Calculations on HfSnSe2Te2 (C2/m) (biaxial ε_∥ = -1%, (100) plane) with rVV10 yield a longest distance from Sn to its first shell of neighbours of 3.010 Å and a strain normal to the (100) plane of 1.230 %.
Calculations on MgHg2ZnS4 (R3m) with PET-OMAD-S (machine-learned potential) yield a lowest optical phonon at the zone centre (negative if imaginary) of 22.38 cm⁻¹.
Calculations on ZrNi6Al (P4/mmm) (biaxial ε_∥ = -3%, (110) plane) with HSE06 hybrid DFT yield a theoretical band gap of 0.00 eV.
Calculations on Nb2AlC (R3m) (cell parameters taken from Nb2GaC) with rev-vdW-DF2 yield a density of states within about 0.2 eV of the Fermi level of 0.388 states/eV per atom and a mean Fermi velocity of 4.814 10⁵ m/s.
Calculations on Co2NiAl3 (C2/m) (biaxial ε_∥ = -4.5%, (001) plane) with DFT (PBEsol) yield a volume of 11.3 Å³/atom.
With PET-OMat-S (machine-learned potential), we obtain for ordered Na2Se0.25S0.75 (Pm-3m) a mean lattice thermal conductivity at 300 K of 2.819 W/(m K) and a mean lattice thermal conductivity at 300 K with a single isotope of each element of 2.832 W/(m K).
Calculations on BeGePAs (I212121) with r2SCAN meta-GGA yield a density of 4.184 g/cm³, a mean distance to the nearest neighbour of 2.242 Å, a lattice constant a of 5.284 Å, a lattice constant b of 5.299 Å, a lattice constant c of 10.63 Å and a mean distance from the Ge site to its 4 nearest neighbours of 2.380 Å.
Measurements on V2AlC (211 MAX phase, P63/mmc) find a Young's modulus of 283 GPa, a Poisson's ratio of 0.2 and a transverse speed of sound of 4913 m/s. Measurements on V2AlC (P63/mmc) find a shear modulus of 116 GPa (polycrystal, ultrasonic speeds of sound) and a longitudinal speed of sound of 7.989 km/s (polycrystal, ultrasonic speeds of sound). Calculations on vanadium aluminum carbide (R3m) with PET-OMAD-S (machine-learned potential) yield a shear modulus (Hill average) of 119.5 GPa, a Young's modulus (Hill average) of 290.0 GPa, an energy relative to the P63/mmc structure of 13.49 meV/atom, a Poisson's ratio (Hill average) of 0.214, a longitudinal speed of sound in a polycrystal of 8.098 km/s and a transverse speed of sound in a polycrystal of 4.886 km/s.
With r2SCAN meta-GGA, we obtain for Co2In3 (P-3m1) (remark: without LO-TO splitting) a highest zone-center phonon frequency of 218 cm-1.
With r2SCAN meta-GGA, we obtain for InAl2BP4 (Amm2) a lattice constant a of 3.782 Å, a lattice constant b of 7.657 Å, a lattice constant c of 10.75 Å, a density of 3.237 g/cm³ and a mean distance to the nearest neighbour of 2.205 Å.
Calculations on HgMg3Te3Se (R3m) with LAK yield a formation energy of -0.81 eV/atom.
Calculations on Ca4AsTe2Cl (I4/mmm) with r2SCAN meta-GGA yield a theoretical smallest direct gap of 1.896 eV.
With HSE06 hybrid DFT, we obtain for Ca2SrSn2O7 (I4/mmm) a theoretical band gap of 3.93 eV.
With HSE06 hybrid DFT, we obtain for HfPd2Au (I4/mmm) a density of states within about 0.2 eV of the Fermi level of 0.257 states/eV per atom and a mean Fermi velocity of 7.532 10⁵ m/s.
Calculations on K2AgAuH6 (I4/mmm) with DFT (PBEsol) yield a bulk modulus of 21 GPa.
With PBEsol+D3(BJ), we obtain for strontium thioaluminate (I422) (biaxial ε_∥ = -1.6%, (110) plane) an energy relative to the unstrained cell of 4.032 meV/atom and a mean in-plane stress, positive in tension of -1.902 GPa.